First-principles data

We ran PBE0 on MgF2 (Imma, #74) (started as Imma) and found that its calculated band-gap energy is 9.27 eV. When MgF2 (P42/mnm) is measured, the band gap is 12.4 eV (reflectance).
When W2S3Se (P3m1) (-1% biaxial strain in the (0001) plane) is calculated with PBE+D3(BJ) (remark: without LO-TO splitting), the highest Γ-point phonon frequency is 435 1/cm.
We ran LAK on Cr4S3Se3 (R3, #146) (+1.6% uniaxial strain along [0001]) and found that its largest on-site spin moment is 2.983 μ_B.
We ran r²SCAN on SnCu (R-3m, #166) (on the lattice of AlCu) and found that its electronic DOS in a window of about ±0.2 eV centered on the Fermi energy is 0.259 states/eV per atom.
We ran HSE06@PBE on TaNbO5 (C2/m, #12) (-3.6% uniaxial strain along [010]) and found that its calculated band-gap energy is 4.08 eV.
We ran GGA-PBEsol on SrLiMnAs2 (I-4m2) and found that its formation energy from the elements is -0.68 eV/atom.
We ran PET-OMat-S (machine-learned potential) on CoPdNi6 (P4/mmm, #123) and found that its minimum optical phonon frequency ω_min at the Γ point (imaginary modes negative) is 128.2 1/cm.
We ran GGA-PBE on CdZn4S5 (I-4m2, #119) and found that its volume per atom is 21.3 Å3/atom.
We ran GGA-PBE on Bi4Ti3O12 (C2/m, #12) (at 12 GPa) and found that its d_max from O to its first coordination shell is 2.754 Å and its change in cell volume is -10.51 %.
We ran rSCAN on Cs3CoBr5 (I4/mcm, #140) and found that its total magnetic moment per atom is 0.33 μB per atom.
When a sheet of SnIn2Te4 is calculated with GGA-PBE, the formation energy from the elements is -0.26 eV/atom.
When Zr6C5N (C2/m, #12) is calculated with PET-OMat-S (machine-learned potential) (remark: without LO-TO splitting), the highest Γ-point phonon frequency is 635 1/cm.
When TmNiGa (Pnma, #62) is calculated with GGA-PBE, the formation energy from the elements is -0.66 eV/atom.
When CuPt-ordered Ga2PAs (+1.5% biaxial strain in the (0001) plane) is calculated with GGA-PBE, the minimum optical phonon frequency ω_min at the Γ point (imaginary modes negative) is 69.79 1/cm.
We ran PBE+D3(BJ) on NbPI (P-6m2) (+1.5% biaxial strain in the (0001) plane) and found that its strain along the (0001) plane normal is -1.086 %.
We ran DFT-LDA on NiFe (Pm-3m) and found that its electronic DOS in a window of about ±0.2 eV centered on the Fermi energy is 1.576 states/eV per atom, its average Fermi velocity is 2.510 10⁵ m/s, its spin polarisation in the vicinity of the Fermi level is -80.43 % and its largest on-site spin moment is 2.563 μ_B. Measurements on Fe0.5Ni0.5 (alloy, Fm-3m) find an ordered moment of 2.54 μB (single crystal, for Fe, 300 K, disordered, neutron scattering).
We ran r²SCAN on CsSr2AsCl2 (P-6m2) (+0.75% shear strain between [0001] and [1-100]) and found that its calculated minimum vertical band gap is 0.755 eV.
When Heusler TaRu2Al (Fm-3m, #225) is calculated with GGA-PBE (remark: without LO-TO splitting), the highest Γ-point phonon frequency is 294 1/cm.
We ran DFT-LDA on Nd2CuO4 (I4/mmm, #139) (+1.5% uniaxial strain along [001]) and found that its total magnetic moment per atom is 0.80 μB per atom.
We ran GGA-PBEsol on Co4N (Pm-3m) (spins ferromagnetic) and found that its lattice constant a is 3.670 Å, its ρ_calc is 8.387 g/cm³ and its nearest-neighbor distance averaged over all atoms is 1.987 Å. In experiments on Co4N (Pm-3m), a = 3.738 Å.
We ran GGA-PBE on Rb3NaMg4F12 (Im-3m, #229) (+2.25% biaxial strain in the (111) plane) and found that its effective mass of electrons is 0.50 m₀.
We ran vdW-DF-cx on YPb3 (Pm-3m, #221) and found that its bulk elastic modulus is 55 GPa.
When Mn2FeZnC (P4/mmm, #123) (+0.8% uniaxial strain along [001]) is calculated with GGA-PBE, the electronic DOS in a window of about ±0.2 eV centered on the Fermi energy is 0.741 states/eV per atom, the spin polarisation in the vicinity of the Fermi level is -67.40 %, the largest on-site spin moment is 2.375 μ_B, the strain energy is 0.664 meV/atom and the uniaxial stress σ (positive in tension) is 2.213 GPa.
When ScZn2Ge (P4/mmm, #123) is calculated with SevenNet-0 (machine-learned potential), the volume per atom is 16.9 Å3/atom.